As measured, FeSi2 (Cmce) has a band gap of 0.85 eV (β, direct, approximate).
Q: What does DD-PBE0 give for β-FeSi2?
A: The calculated largest E_g near the Fermi energy is 0.985 eV and the calculated energy of the lowest unoccupied state relative to the highest occupied state is 0.985 eV.

Q: What does DD-RSH-CAM give for neutral Ar in an interstitial position (Ar_i) in Zn2Hg2OF6 (Fd-3m, no. 227) (44-atom supercell)?
A: The calculated largest E_g near the Fermi energy is 4.321 eV and the calculated energy of the lowest unoccupied state relative to the highest occupied state is 4.321 eV.

Task: estimate the hybrid DFT (HSE06) result for a neutral Zn monovacancy (VZn) (site 2 of 3) in Zn3AsCl3 (Pm, no. 6) (28-atom supercell).
Answer: calculated largest E_g near the Fermi energy 1.998 eV and calculated energy of the lowest unoccupied state relative to the highest occupied state 1.998 eV

Q: What does hybrid DFT (HSE06) give for Be at the Mg position (BeMg) in Zn4HgMgTe6 (P3m1, no. 156) (1 in every 4 substituted)?
A: The calculated largest E_g near the Fermi energy is 1.415 eV and the calculated energy of the lowest unoccupied state relative to the highest occupied state is 1.415 eV.

Measurements on Mo0.5W0.5Se2 (monolayer, P63/mmc) find an optical gap of 1.63 eV (monolayer, 12 K, photoluminescence).
Q: What does hybrid DFT (HSE06) give for Nb at the W position (NbW) in MoWSe4 (P-6m2, no. 187) (1 in every 4 substituted) (remark: doubtful)?
A: The calculated largest E_g near the Fermi energy is 0.789 eV.

Task: estimate the hybrid DFT (HSE06) result for GaIn5Sb6 (P1, no. 1).
Answer: calculated largest E_g near the Fermi energy 0.325 eV and calculated energy of the lowest unoccupied state relative to the highest occupied state 0.325 eV

Q: What does hybrid DFT (HSE06) give for a neutral Se-on-Zn antisite defect (SeZn) (site 4 of 5) in Zn5Hg3S3Se5 (P3m1, no. 156) (48-atom supercell)?
A: The calculated largest E_g near the Fermi energy is 1.062 eV and the calculated energy of the lowest unoccupied state relative to the highest occupied state is 1.062 eV.

Task: estimate the hybrid DFT (HSE06) result for a neutral As-on-P antisite (site 1 of 3) in Nb4AsP3 (Pc) (32-atom cell).
Answer: calculated largest E_g near the Fermi energy 0.251 eV

When undoped LiCl (NaCl structure, Fm-3m) is measured, the band gap is 9.5 eV (approximate value).
Task: estimate the DD-r2SCANH result for neutral H in an interstitial position (H_i) in LiCl (P63/mmc, no. 194) (48-atom supercell) (remark: doubtful).
Answer: calculated largest E_g near the Fermi energy 5.603 eV

Task: estimate the BLYP result for a neutral Cd monovacancy (VCd) in SnCd2O4 (C2/m, no. 12) (28-atom supercell).
Answer: calculated largest E_g near the Fermi energy 0.431 eV and calculated energy of the lowest unoccupied state relative to the highest occupied state 0.000 eV

Task: estimate the hybrid DFT (HSE06) result for a neutral S vacancy (site 2 of 2) in a sheet of Pt3TeS4Se (36-atom cell).
Answer: calculated largest E_g near the Fermi energy 1.314 eV and calculated energy of the lowest unoccupied state relative to the highest occupied state 1.314 eV

Task: estimate the DD-r2SCANH result for Cd at the Zn position (CdZn) in ilmenite-type ZnSiO3 (1 in every 8 substituted).
Answer: calculated largest E_g near the Fermi energy 7.177 eV and calculated energy of the lowest unoccupied state relative to the highest occupied state 7.177 eV

Q: What does hybrid DFT (HSE06) give for Ga at the Sn position (GaSn) in Sn2ZnCd3O8 (Imm2, no. 44) (1 in every 4 substituted)?
A: The calculated largest E_g near the Fermi energy is 1.456 eV, the calculated energy of the lowest unoccupied state relative to the highest occupied state is 0.000 eV, the total magnetization of the cell is 1 μB and the largest on-site spin moment is 0.185 μB.

Task: estimate the DD-r2SCANH result for Mg2ZnO3 (P42/mmc).
Answer: calculated largest E_g near the Fermi energy 5.666 eV and calculated energy of the lowest unoccupied state relative to the highest occupied state 5.666 eV

Q: What does DFT (PBEsol) give for Br at the Se position (BrSe) (site 1 of 5) in a sheet of W4NbS5Se5 (1 in every 10 substituted)?
A: The calculated largest E_g near the Fermi energy is 1.526 eV and the calculated energy of the lowest unoccupied state relative to the highest occupied state is 0.000 eV.

Q: What does MVS give for Ge substituting for In in famatinite-type InGa3P4 (I-42m) (1 in 4)?
A: The calculated largest E_g near the Fermi energy is 1.460 eV and the calculated energy of the lowest unoccupied state relative to the highest occupied state is 0.000 eV.

Task: estimate the hybrid DFT (HSE06) result for a neutral native Cs interstitial (Cs_i) in CdYCsBr6 (P312, no. 149) (27-atom supercell).
Answer: calculated largest E_g near the Fermi energy 3.237 eV, calculated energy of the lowest unoccupied state relative to the highest occupied state 0.954 eV, total magnetization of the cell 1 μB and largest on-site spin moment 0.359 μB

Task: estimate the DFT (r2SCAN) result for neutral Ar in an interstitial position (Ar_i) in RbCl2 (I4/mmm, no. 139) (30-atom supercell).
Answer: calculated largest E_g near the Fermi energy 2.764 eV and calculated energy of the lowest unoccupied state relative to the highest occupied state 2.764 eV

Task: estimate the revTPSS result for In substituting for Si in K2SiP2 (Ibam) (1 in 6).
Answer: calculated largest E_g near the Fermi energy 1.499 eV and calculated energy of the lowest unoccupied state relative to the highest occupied state 0.000 eV

Q: What does HSE06+D3(BJ) give for Se at the S position (SeS) (site 3 of 5) in PtSn4S10 (P-3m1, no. 164) (1 in every 30 substituted)?
A: The calculated largest E_g near the Fermi energy is 1.572 eV and the calculated energy of the lowest unoccupied state relative to the highest occupied state is 1.572 eV.

As measured, undoped ZnGaInO4 (R-3m) has a band gap of 3.27 eV (powder, optical gap).
Q: What does DFT (r2SCAN) give for Mn at the Ga position (MnGa) in ZnGaInO4 (R3m, no. 160) (1 in every 4 substituted)?
A: The calculated largest E_g near the Fermi energy is 1.499 eV and the calculated energy of the lowest unoccupied state relative to the highest occupied state is 1.499 eV.

Q: What does DFT (PBEsol) give for a neutral Nb-on-Sn antisite defect (NbSn) (4-fold site) in Sn5Pt5Nb4 (I-4, no. 82) (28-atom supercell) (remark: doubtful)?
A: The calculated largest E_g near the Fermi energy is 0.211 eV.

Q: What does DFT (r2SCAN) give for Cd at the Zn position (CdZn) in SnZnSc2N4 (Pm, no. 6) (1 in every 4 substituted)?
A: The calculated largest E_g near the Fermi energy is 1.113 eV and the calculated energy of the lowest unoccupied state relative to the highest occupied state is 1.113 eV.

Task: estimate the HISS result for N at the As position (NAs) (site 2 of 2) in In4P2AsSb (Amm2, no. 38) (1 in every 4 substituted).
Answer: calculated largest E_g near the Fermi energy 0.484 eV and calculated energy of the lowest unoccupied state relative to the highest occupied state 0.484 eV

Q: What does LC-ωPBE give for Ti at the Al position (TiAl) in sodalite-type Al6Ca4O13 (1 in every 12 substituted) (remark: doubtful)?
A: The calculated largest E_g near the Fermi energy is 7.007 eV.

Measurements on YTaO4 (phase not stated) find an optical gap of 5.0 eV (luminescence excitation spectrum).
Task: estimate the DFT (PBEsol) result for YTaO4 (Pmn21).
Answer: calculated largest E_g near the Fermi energy 3.142 eV and calculated energy of the lowest unoccupied state relative to the highest occupied state 3.142 eV

Q: What does DFT (LDA) give for Mg at the Al position (MgAl) (site 2 of 4) in Al6AsSb5 (Pmm2, no. 25) (1 in every 24 substituted)?
A: The calculated largest E_g near the Fermi energy is 0.679 eV and the calculated energy of the lowest unoccupied state relative to the highest occupied state is 0.000 eV.

Task: estimate the HSE06+D3(BJ) result for In8Te3Se4S (Pm, no. 6).
Answer: calculated largest E_g near the Fermi energy 1.083 eV and calculated energy of the lowest unoccupied state relative to the highest occupied state 1.083 eV

Q: What does r2SCAN+D3(BJ) give for a neutral S monovacancy (VS) (site 1 of 2) in TeS (P212121, no. 19) (32-atom supercell)?
A: The calculated largest E_g near the Fermi energy is 0.997 eV and the calculated energy of the lowest unoccupied state relative to the highest occupied state is 0.997 eV.

Task: estimate the hybrid DFT (HSE06) result for Se at the N position (SeN) in WYN3 (R3c, no. 161) (1 in every 24 substituted).
Answer: calculated largest E_g near the Fermi energy 1.535 eV, calculated energy of the lowest unoccupied state relative to the highest occupied state 0.800 eV, total magnetization of the cell 1 μB and largest on-site spin moment 0.198 μB

As measured, undoped TiS3 (P21/m) has an optical gap of 1.0 eV (rounded literature value).
Task: estimate the HSE06+D3(BJ) result for Al at the Ti position (AlTi) in TiS3 (P21/m, no. 11) (1 in every 8 substituted) (remark: doubtful).
Answer: calculated largest E_g near the Fermi energy 0.742 eV, total magnetization of the cell 0.500 μB and largest on-site spin moment 0.091 μB

Task: estimate the hybrid DFT (HSE06) result for I substituting for Br (site 2 of 3) in CsRbLi2Br4 (Amm2) (1 in 16).
Answer: calculated largest E_g near the Fermi energy 5.323 eV and calculated energy of the lowest unoccupied state relative to the highest occupied state 5.323 eV